Simulation summary

compound, space group, theory, result, measured
Sr2CaWO6, "C2/m, no. 12", HSE06, calculated smallest direct gap 4.58 eV; calculated band gap with SOC 4.53 eV; calculated SOC-corrected minimum direct gap 4.56 eV, "Sr2CaWO6 (P21/c): band gap 3.6 eV (powder, diffuse reflectance)"
CoSnF6, "R-3, no. 148", HSE06, calculated smallest direct gap 4.20 eV; calculated band gap with SOC 4.18 eV, -